Simulation summary

Ti3Cr2Ge3 [P63/mcm]
functional: PBEsol
V/N: 14 Å³/atom

AgZn₂BO₄ [I4̄2m]
functional: Boltzmann equation in r²SCAN
Wigner coherence term as a fraction of the total lattice thermal conductivity at room temperature (r2SCAN, Boltzmann transport): 3.11 %
κL,max/κL,min (r2SCAN, 300 K): 1.4
lattice thermal conductivity along the least conductive direction at room temperature (r2SCAN): 5.32 W/m-K
mean phonon Γ/ω (r2SCAN, 300 K): 2.0 %
average lattice thermal conductivity at room temperature from the Boltzmann transport equation with r2SCAN: 6.65 W/m-K

ringwoodite (dimagnesium silicate)
functional: r2SCAN
ρ: 3.57 g/cc
energy above the convex hull of competing phases: 55 meV per atom
cohesion energy: 5.80 eV per atom
experiment: density = 3.559 g/cm³ (γ, ringwoodite, spinel, 298 K)

HfReC₂ [P6₃/mmc]
functional: r2SCAN
ρ: 14.58 g/cc
cohesion energy: 7.50 eV per atom
Fermi-level density of states: 0.503 per eV per atom

AgGaSi₂AsP₃ [P1], temperature: 300, grain: 50
functional: HSE06
lattice thermal conductivity along the c axis at room temperature (BTE, HSE06): 13.05 W/m-K
HSE06 lattice thermal conductivity for 50 nm grains normalized to the bulk value at room temperature: 25 %

CuZnSi [P63/mmc]
functional: r2SCAN
heat of formation: 0.3 eV per atom

CsPaO₃ [R3̄], temperature: 300
functional: HSE06
lattice thermal conductivity along the c axis at room temperature (BTE, HSE06): 0.86 W/m-K

CoTi4N3 [P63/mmc], wavelength: 555, thickness: 200
functional: r2SCAN
smallest principal plasma frequency ħω_p: 1.88 eV
middle principal plasma frequency normalised by the highest: 0.97
reflectivity at 555 nm: 53 %
−Re(ε)/Im(ε) at a wavelength of 555 nm: 0.21
lightness L*: 78
redness (a*): 2

ErCuO₂ [P2/c]
functional: r²SCAN+U
V/N: 14 Å³/atom

Cs2In2O3 [R32]
functional: r²SCAN+rVV10
G: 26 GPa
elastic modulus (E): 66 GPa

Ge₄Te₃S [R3̄m], temperature: 300
functional: Boltzmann equation in r²SCAN+rVV10
average lattice thermal conductivity at room temperature from the Boltzmann transport equation with r2SCAN: 2.76 W/m-K
300 K lattice thermal conductivity (LTC) in the lowest-κ direction from r2SCAN Boltzmann transport calculations: 0.59 W/m-K
lattice thermal conductivity anisotropy ratio κ_max/κ_min at room temperature (BTE, r2SCAN): 6.47
mean relative phonon linewidth at room temperature (BTE, r2SCAN): 2.23 %
Wigner coherence term as a fraction of the total lattice thermal conductivity at room temperature (r2SCAN, Boltzmann transport): 7.03 %

TiW2Tc [F-43m], spin-orbit: if heavy
functional: the bands' velocities (r²SCAN, with PBEsol's spin-orbit correction)
unscreened free-carrier plasma energy (r2SCAN meta-GGA, any SOC correction included): 5.92 eV

HgGeSe₃ [C222₁]
functional: r²SCAN+rVV10
ρ: 6.14 g/cc
energy above the convex hull of competing phases: 21 meV per atom
cohesion energy: 2.85 eV per atom

ErGa₃(111) [Pm3̄m]
functional: r2SCAN
E_surf: 0.9 J/m^2

MoReB [Fmmm]
functional: r2SCAN
G: 174 GPa
elastic modulus (E): 448 GPa

Cd₃ZnSn₄As₈(100) [P4̄], terminated at a different atomic plane
functional: r²SCAN+rVV10
E_surf: 0.9 J/m^2

lanthanum monophosphide (LaP) [P6₃/mmc]
functional: r2SCAN
V/N: 28 Å³/atom
experiment: LaP (Fm-3m): volume = 27.18 Å³/atom (diffraction)

GeClF [Pnma], (301) surface
functional: r²SCAN+D4
E_surf: 0.2 J/m^2

CdZnTeS [R3m], temperature: 300
functional: Boltzmann equation in PET-MAD, on a structure that the potential relaxed and DFT didn't
orientationally averaged κph at room temperature from the BTE with MLIP force constants: 10.47 W/m-K
κL along the highest-κL direction (BTE, MLIP, 300 K): 11.32 W/m-K
phonon thermal conductivity κph in the direction where it is lowest, from the Boltzmann equation with an ML potential at room temperature: 8.78 W/m-K
ratio of largest to smallest principal lattice thermal conductivity at room temperature from the phonon Boltzmann equation with a machine-learnt potential: 1.29
average isotopically pure lattice thermal conductivity at room temperature (BTE, machine-learning potential): 10.87 W/m-K
mean frequency-normalised phonon linewidth at room temperature from MLIP-based Boltzmann transport: 1.21 %

Li₄Ca₃O₅ [R3̄m]
functional: r²SCAN, harmonic
minimum optical phonon frequency at q = 0 (r2SCAN, imaginary given as negative): 117 cm⁻¹
highest Γ-point phonon frequency without LO-TO splitting (r2SCAN): 670 cm⁻¹
lowest r2SCAN phonon frequency at zone-boundary points q = G/2 (negative if imaginary): 59 cm⁻¹
most negative vibrational frequency with the r2SCAN meta-GGA (0 if all frequencies are real): 0 cm⁻¹
maximum phonon energy ħω_max (r²SCAN): 731 cm⁻¹
mean vibrational frequency from the r²SCAN functional: 359 cm⁻¹

Sr2ZrTi(BO3)4 [P-1]
functional: DD-RSH-CAM with spin-orbit coupling
theoretical band gap: 7.2 eV

LiAlSi₇As₂ [P3m1]
functional: r2SCAN
net magnetization: 0.0 μB per atom

cubic perovskite PbMoO3 [Pm-3m], compare: mixture
functional: RPBE
volume calculated with the RPBE functional: 13.39 Å³/atom
RPBE enthalpy of formation ΔHf at 0 K: -1.352 eV per atom
largest magnetic moment on any atom in GGA-RPBE: 0.68 Bohr magnetons

MoReS3Cl [P-1], (010) surface
functional: r²SCAN+rVV10
E_surf: 0.6 J/m^2